Calculations on tetragonal Rb2MnBr4 (P4/mmm, tetragonal) with r²SCAN+U yield an average volume per atom of 39.5 Å3/atom.

Calculations on monoclinic Li3Cr2TiO6 (C2/m, monoclinic) with r²SCAN+U yield an average volume per atom of 9.0 Å3/atom.

Calculations on orthorhombic nickel selenate (NiSeO4) (Cmcm, orthorhombic) with PBE+U yield an average volume per atom of 12.4 Å3/atom. Measurements on NiSeO4 (Cmcm) find a volume of 11.58 Å³/atom (diffraction).

Calculations on orthorhombic RbAgHgTe2 (Cccm, orthorhombic) with HSEsol yield an average volume per atom of 31.9 Å3/atom.